DFT results

Boltzmann equation in r2SCAN run on Ba2Sn3O8 in C2/m finished: off-diagonal share of the lattice thermal conductivity at 300 K from r2SCAN Boltzmann transport = 3.39 %, κL,max/κL,min at 300 K (r2SCAN, BTE) = 1.57, minimum over directions of the lattice thermal conductivity κl at 300 K from r2SCAN Boltzmann transport = 5.14 W/m·K, average phonon linewidth-to-frequency ratio at 300 K from the Boltzmann transport equation with r2SCAN = 1.75 %, average lattice thermal conductivity at 300 K from the Boltzmann transport equation with r2SCAN = 6.58 W/m·K, average lattice thermal conductivity at 300 K for a grain size of 20 nm (r2SCAN) = 2.3 W/m·K
Boltzmann equation in r2SCAN run on 27R-carborundum in R3m, no. 160 finished: off-diagonal share of the lattice thermal conductivity at 300 K from r2SCAN Boltzmann transport = 0.38 %, κL,max/κL,min at 300 K (r2SCAN, BTE) = 1.32, minimum over directions of the lattice thermal conductivity κl at 300 K from r2SCAN Boltzmann transport = 302.85 W/m·K, average phonon linewidth-to-frequency ratio at 300 K from the Boltzmann transport equation with r2SCAN = 0.13 %, Tr(κL)/3 (r2SCAN, T = 300 K) = 366.86 W/m·K; vs expt.: SiC (phase not stated): thermal conductivity 5 W/(cm K)
Boltzmann equation in r2SCAN run on orthorhombic Y2Pt2O7 in Pnma, no. 62 finished: off-diagonal share of the lattice thermal conductivity at 300 K from r2SCAN Boltzmann transport = 10.00 %, κL,max/κL,min at 300 K (r2SCAN, BTE) = 1.19, minimum over directions of the lattice thermal conductivity κl at 300 K from r2SCAN Boltzmann transport = 5.57 W/m·K, average phonon linewidth-to-frequency ratio at 300 K from the Boltzmann transport equation with r2SCAN = 2.40 %, Tr(κL)/3 (r2SCAN, T = 300 K) = 5.9 W/m·K
Boltzmann equation in r2SCAN+rVV10 run on tetragonal HgInAlSe4 in I-4, no. 82 finished: off-diagonal share of the lattice thermal conductivity at 300 K from r2SCAN Boltzmann transport = 3.44 %, κL,max/κL,min at 300 K (r2SCAN, BTE) = 1.04, minimum over directions of the lattice thermal conductivity κl at 300 K from r2SCAN Boltzmann transport = 1.70 W/m·K, average phonon linewidth-to-frequency ratio at 300 K from the Boltzmann transport equation with r2SCAN = 2.03 %, average lattice thermal conductivity at 300 K from the Boltzmann transport equation with r2SCAN = 1.75 W/m·K
Boltzmann equation in r2SCAN run on monoclinic Ag2MgGeTe4 in Pc, no. 7 finished: off-diagonal share of the lattice thermal conductivity at 300 K from r2SCAN Boltzmann transport = 12.44 %, κL,max/κL,min at 300 K (r2SCAN, BTE) = 1.23, minimum over directions of the lattice thermal conductivity κl at 300 K from r2SCAN Boltzmann transport = 0.67 W/m·K, average phonon linewidth-to-frequency ratio at 300 K from the Boltzmann transport equation with r2SCAN = 4.30 %, average lattice thermal conductivity at 300 K from the Boltzmann transport equation with r2SCAN = 0.76 W/m·K
Boltzmann equation in r2SCAN+rVV10 run on rhombohedral NiPtS2Br2 in R-3m, no. 166 finished: off-diagonal share of the lattice thermal conductivity at 300 K from r2SCAN Boltzmann transport = 0.26 %, average frequency-normalised phonon broadening at 300 K from r2SCAN including dispersion interactions = 0.7 %
Boltzmann equation in r2SCAN run on B1 indium mononitride finished: off-diagonal share of the lattice thermal conductivity at 300 K from r2SCAN Boltzmann transport = 1.94 %, κL,max/κL,min at 300 K (r2SCAN, BTE) = 1.00, minimum over directions of the lattice thermal conductivity κl at 300 K from r2SCAN Boltzmann transport = 14.48 W/m·K, average phonon linewidth-to-frequency ratio at 300 K from the Boltzmann transport equation with r2SCAN = 4.61 %, average lattice thermal conductivity at 300 K from the Boltzmann transport equation with r2SCAN = 14.48 W/m·K; vs expt.: InN (P63mc): thermal conductivity 1.2 W/(cm K)
Boltzmann equation in r2SCAN run on CuPt-ordered In0.5Ga0.5P finished: off-diagonal share of the lattice thermal conductivity at 300 K from r2SCAN Boltzmann transport = 0.00 %, κL,max/κL,min at 300 K (r2SCAN, BTE) = 1.08, minimum over directions of the lattice thermal conductivity κl at 300 K from r2SCAN Boltzmann transport = 42.45 W/m·K, average phonon linewidth-to-frequency ratio at 300 K from the Boltzmann transport equation with r2SCAN = 0.50 %, Tr(κL)/3 (r2SCAN, T = 300 K) = 44.6 W/m·K
Boltzmann equation in r2SCAN run on rhombohedral Li4Ta3NbO12 in R3, no. 146 finished: off-diagonal share of the lattice thermal conductivity at 300 K from r2SCAN Boltzmann transport = 13.11 %, κL,max/κL,min at 300 K (r2SCAN, BTE) = 1.21, minimum over directions of the lattice thermal conductivity κl at 300 K from r2SCAN Boltzmann transport = 4.28 W/m·K, average phonon linewidth-to-frequency ratio at 300 K from the Boltzmann transport equation with r2SCAN = 2.76 %, average lattice thermal conductivity at 300 K from the Boltzmann transport equation with r2SCAN = 4.59 W/m·K, average lattice thermal conductivity at 300 K for a grain size of 20 nm (r2SCAN) = 2.5 W/m·K
Boltzmann equation in r2SCAN run on cubic Ca6Sn2NF in Fm-3m, no. 225 finished: off-diagonal share of the lattice thermal conductivity at 300 K from r2SCAN Boltzmann transport = 8.42 %, κL,max/κL,min at 300 K (r2SCAN, BTE) = 1.00, minimum over directions of the lattice thermal conductivity κl at 300 K from r2SCAN Boltzmann transport = 3.48 W/m·K, average phonon linewidth-to-frequency ratio at 300 K from the Boltzmann transport equation with r2SCAN = 2.41 %, average lattice thermal conductivity at 300 K from the Boltzmann transport equation with r2SCAN = 3.48 W/m·K
Boltzmann equation in r2SCAN+rVV10 run on monoclinic HgTe6 in C2, no. 5 finished: off-diagonal share of the lattice thermal conductivity at 300 K from r2SCAN Boltzmann transport = 27.67 %, κL,max/κL,min at 300 K (r2SCAN, BTE) = 1.39, minimum over directions of the lattice thermal conductivity κl at 300 K from r2SCAN Boltzmann transport = 0.48 W/m·K, average phonon linewidth-to-frequency ratio at 300 K from the Boltzmann transport equation with r2SCAN = 3.59 %, average lattice thermal conductivity at 300 K from the Boltzmann transport equation with r2SCAN = 0.57 W/m·K
Boltzmann equation in r2SCAN run on tetragonal ZrTiRu2Rh2Al2 in P4mm, no. 99 finished: off-diagonal share of the lattice thermal conductivity at 300 K from r2SCAN Boltzmann transport = 1.00 %, average phonon linewidth-to-frequency ratio at 300 K from the Boltzmann transport equation with r2SCAN = 0.40 %
Boltzmann equation in r2SCAN run on tetragonal Cu3Hg2Ga3Ge4Te16 in P-4, no. 81 finished: off-diagonal share of the lattice thermal conductivity at 300 K from r2SCAN Boltzmann transport = 7.23 %, κL,max/κL,min at 300 K (r2SCAN, BTE) = 1.40, minimum over directions of the lattice thermal conductivity κl at 300 K from r2SCAN Boltzmann transport = 1.02 W/m·K, average phonon linewidth-to-frequency ratio at 300 K from the Boltzmann transport equation with r2SCAN = 2.02 %, average lattice thermal conductivity at 300 K from the Boltzmann transport equation with r2SCAN = 1.29 W/m·K
Boltzmann equation in r2SCAN run on tetragonal GeS2 (germanium disulphide) in I-42d, no. 122 finished: off-diagonal share of the lattice thermal conductivity at 300 K from r2SCAN Boltzmann transport = 1.01 %, κL,max/κL,min at 300 K (r2SCAN, BTE) = 1.37, lattice thermal conductivity along the least conductive direction at 300 K (r2SCAN) = 6.50 W/m·K, average phonon linewidth-to-frequency ratio at 300 K from the Boltzmann transport equation with r2SCAN = 0.63 %, average lattice thermal conductivity at 300 K from the Boltzmann transport equation with r2SCAN = 7.36 W/m·K
Boltzmann equation in r2SCAN+rVV10 run on orthorhombic CdSb2 in Pna2_1, no. 33 finished: off-diagonal share of the lattice thermal conductivity at 300 K from r2SCAN Boltzmann transport = 2.12 %, κL,max/κL,min at 300 K (r2SCAN, BTE) = 1.13, minimum over directions of the lattice thermal conductivity κl at 300 K from r2SCAN Boltzmann transport = 2.80 W/m·K, average phonon linewidth-to-frequency ratio at 300 K from the Boltzmann transport equation with r2SCAN = 1.93 %, average lattice thermal conductivity at 300 K from the Boltzmann transport equation with r2SCAN = 2.96 W/m·K
Boltzmann equation in r2SCAN run on YAsO4 in P21/c finished: off-diagonal share of the lattice thermal conductivity at 300 K from r2SCAN Boltzmann transport = 15.27 %, κL,max/κL,min at 300 K (r2SCAN, BTE) = 1.11, minimum over directions of the lattice thermal conductivity κl at 300 K from r2SCAN Boltzmann transport = 3.01 W/m·K, average phonon linewidth-to-frequency ratio at 300 K from the Boltzmann transport equation with r2SCAN = 2.18 %, average lattice thermal conductivity at 300 K from the Boltzmann transport equation with r2SCAN = 3.14 W/m·K
Boltzmann equation in r2SCAN+rVV10 run on hexagonal GaSe (gallium monoselenide) in P-6m2, no. 187 finished: off-diagonal share of the lattice thermal conductivity at 300 K from r2SCAN Boltzmann transport = 0.24 %, κL,max/κL,min at 300 K (r2SCAN, BTE) = 15.22, minimum over directions of the lattice thermal conductivity (LTC) at 300 K using r²SCAN with a dispersion correction = 1.69 W/m·K, average frequency-normalised phonon broadening at 300 K from r2SCAN including dispersion interactions = 0.7 %, average lattice thermal conductivity at 300 K from the Boltzmann transport equation with r2SCAN = 17.69 W/m·K; vs expt.: thermal conductivity 2 W/(m K) (single crystal, along c, 300 K, read from curves of Guseinov & Rasulov 1966)
Boltzmann equation in r2SCAN run on tetragonal ZnBeSi2N4 in I-4, no. 82 finished: off-diagonal share of the lattice thermal conductivity at 300 K from r2SCAN Boltzmann transport = 0.23 %, κL,max/κL,min at 300 K (r2SCAN, BTE) = 1.25, minimum over directions of the lattice thermal conductivity κl at 300 K from r2SCAN Boltzmann transport = 48.90 W/m·K, r2SCAN average phonon linewidth-to-frequency ratio at 300 K = 0.4 %, average lattice thermal conductivity at 300 K from the Boltzmann transport equation with r2SCAN = 53.00 W/m·K
Boltzmann equation in r2SCAN+rVV10 run on monoclinic Tl2PdAs4Se6S2 in Cm, no. 8 finished: off-diagonal share of the lattice thermal conductivity at 300 K from r2SCAN Boltzmann transport = 46.73 %, κL,max/κL,min at 300 K (r2SCAN, BTE) = 2.08, minimum over directions of the lattice thermal conductivity κl at 300 K from r2SCAN Boltzmann transport = 0.18 W/m·K, average phonon linewidth-to-frequency ratio at 300 K from the Boltzmann transport equation with r2SCAN = 6.24 %, direction-averaged lattice thermal conductivity κL at 300 K from dispersion-corrected r2SCAN = 0.28 W/m·K
Boltzmann equation in r2SCAN run on orthorhombic AgTa3O8 in Ibam, no. 72 finished: off-diagonal share of the lattice thermal conductivity at 300 K from r2SCAN Boltzmann transport = 25.20 %, κL,max/κL,min at 300 K (r2SCAN, BTE) = 1.40, minimum over directions of the lattice thermal conductivity κl at 300 K from r2SCAN Boltzmann transport = 2.64 W/m·K, average phonon linewidth-to-frequency ratio at 300 K from the Boltzmann transport equation with r2SCAN = 3.25 %, Tr(κL)/3 (r2SCAN, T = 300 K) = 3.1 W/m·K
Boltzmann equation in r2SCAN run on orthorhombic Ba4AlNbO8 in Cmmm, no. 65 finished: off-diagonal share of the lattice thermal conductivity at 300 K from r2SCAN Boltzmann transport = 7.17 %, κL,max/κL,min at 300 K (r2SCAN, BTE) = 1.48, minimum over directions of the lattice thermal conductivity κl at 300 K from r2SCAN Boltzmann transport = 4.00 W/m·K, r2SCAN average phonon linewidth-to-frequency ratio at 300 K = 2.4 %, average lattice thermal conductivity at 300 K from the Boltzmann transport equation with r2SCAN = 5.26 W/m·K
Boltzmann equation in r2SCAN+rVV10 run on MgHgSn2P4 in I-4 finished: off-diagonal share of the lattice thermal conductivity at 300 K from r2SCAN Boltzmann transport = 1.34 %, κL,max/κL,min at 300 K (r2SCAN, BTE) = 1.25, minimum over directions of the lattice thermal conductivity κl at 300 K from r2SCAN Boltzmann transport = 3.84 W/m·K, average phonon linewidth-to-frequency ratio at 300 K from the Boltzmann transport equation with r2SCAN = 0.91 %, average lattice thermal conductivity at 300 K from the Boltzmann transport equation with r2SCAN = 4.48 W/m·K
Boltzmann equation in r2SCAN+rVV10 run on monoclinic ZnGa2SnP4 in Pc, no. 7 finished: off-diagonal share of the lattice thermal conductivity at 300 K from r2SCAN Boltzmann transport = 0.23 %, κL,max/κL,min at 300 K (r2SCAN, BTE) = 1.11, minimum over directions of the lattice thermal conductivity κl at 300 K from r2SCAN Boltzmann transport = 46.08 W/m·K, average phonon linewidth-to-frequency ratio at 300 K from the Boltzmann transport equation with r2SCAN = 0.42 %, direction-averaged lattice thermal conductivity κL at 300 K from dispersion-corrected r2SCAN = 47.9 W/m·K
Boltzmann equation in r2SCAN run on rhombohedral LiAlW4Si7N16 in R3m, no. 160 finished: off-diagonal share of the lattice thermal conductivity at 300 K from r2SCAN Boltzmann transport = 0.94 %, average phonon linewidth-to-frequency ratio at 300 K from the Boltzmann transport equation with r2SCAN = 0.53 %, Tr(κL)/3 (r2SCAN, T = 300 K) = 95.3 W/m·K
Boltzmann equation in r2SCAN run on Li2Si2O5 in Pbcn finished: off-diagonal share of the lattice thermal conductivity at 300 K from r2SCAN Boltzmann transport = 8.99 %, lattice thermal conductivity anisotropy κ_max/κ_min at 300 K (r2SCAN) = 1.4, lattice thermal conductivity along the least conductive direction at 300 K (r2SCAN) = 6.78 W/m·K, r2SCAN average phonon linewidth-to-frequency ratio at 300 K = 1.7 %, average lattice thermal conductivity at 300 K from the Boltzmann transport equation with r2SCAN = 7.99 W/m·K
Boltzmann equation in r2SCAN run on TiTaIrPtGe2 in R3m finished: off-diagonal share of the lattice thermal conductivity at 300 K from r2SCAN Boltzmann transport = 0.34 %, κL,max/κL,min at 300 K (r2SCAN, BTE) = 1.14, minimum over directions of the lattice thermal conductivity κl at 300 K from r2SCAN Boltzmann transport = 20.34 W/m·K, average phonon linewidth-to-frequency ratio at 300 K from the Boltzmann transport equation with r2SCAN = 0.30 %, Tr(κL)/3 (r2SCAN, T = 300 K) = 22.2 W/m·K
Boltzmann equation in r2SCAN run on half-Heusler LiAlSi finished: off-diagonal share of the lattice thermal conductivity at 300 K from r2SCAN Boltzmann transport = 1.00 %, κL,max/κL,min at 300 K (r2SCAN, BTE) = 1.00, minimum over directions of the lattice thermal conductivity κl at 300 K from r2SCAN Boltzmann transport = 20.19 W/m·K, average phonon linewidth-to-frequency ratio at 300 K from the Boltzmann transport equation with r2SCAN = 0.70 %, Tr(κL)/3 (r2SCAN, T = 300 K) = 20.19 W/m·K
Boltzmann equation in r2SCAN+rVV10 run on monoclinic ordered SiTe0.5S1.5 in P2_1, no. 4 finished: off-diagonal share of the lattice thermal conductivity at 300 K from r2SCAN Boltzmann transport = 3.08 %, κL,max/κL,min at 300 K (r2SCAN, BTE) = 4.92, minimum over directions of the lattice thermal conductivity κl at 300 K from r2SCAN Boltzmann transport = 0.70 W/m·K, average phonon linewidth-to-frequency ratio at 300 K from the Boltzmann transport equation with r2SCAN = 1.14 %, direction-averaged lattice thermal conductivity κL at 300 K from dispersion-corrected r2SCAN = 2.1 W/m·K
Boltzmann equation in r2SCAN+rVV10 run on 2H-tungsten(IV) sulfide in P6_3/mmc, no. 194 finished: off-diagonal share of the lattice thermal conductivity at 300 K from r2SCAN Boltzmann transport = 0.02 %, κL,max/κL,min at 300 K (r2SCAN, BTE) = 52.30, minimum over directions of the lattice thermal conductivity κl at 300 K from r2SCAN Boltzmann transport = 3.85 W/m·K, average phonon linewidth-to-frequency ratio at 300 K from the Boltzmann transport equation with r2SCAN = 0.13 %, direction-averaged lattice thermal conductivity κL at 300 K from dispersion-corrected r2SCAN = 136.0 W/m·K; vs expt.: thermal conductivity 53 W/(m K) (bilayer)
Boltzmann equation in r2SCAN+rVV10 run on tetragonal Ru2TiGe in P4/mmm, no. 123 finished: off-diagonal share of the lattice thermal conductivity at 300 K from r2SCAN Boltzmann transport = 0.85 %, average phonon linewidth-to-frequency ratio at 300 K from the Boltzmann transport equation with r2SCAN = 0.59 %
Boltzmann equation in r2SCAN run on orthorhombic Tm3YO6 in Ibca, no. 73 finished: off-diagonal share of the lattice thermal conductivity at 300 K from r2SCAN Boltzmann transport = 5.00 %, κL,max/κL,min at 300 K (r2SCAN, BTE) = 1.02, minimum over directions of the lattice thermal conductivity κl at 300 K from r2SCAN Boltzmann transport = 12.18 W/m·K, average phonon linewidth-to-frequency ratio at 300 K from the Boltzmann transport equation with r2SCAN = 1.30 %, Tr(κL)/3 (r2SCAN, T = 300 K) = 12.3 W/m·K
Boltzmann equation in r2SCAN run on rhombohedral Cs2PbGe in R3, no. 146 finished: off-diagonal share of the lattice thermal conductivity at 300 K from r2SCAN Boltzmann transport = 56.00 %, κL,max/κL,min at 300 K (r2SCAN, BTE) = 1.00, minimum over directions of the lattice thermal conductivity κl at 300 K from r2SCAN Boltzmann transport = 0.17 W/m·K, average phonon linewidth-to-frequency ratio at 300 K from the Boltzmann transport equation with r2SCAN = 6.70 %, Tr(κL)/3 (r2SCAN, T = 300 K) = 0.17 W/m·K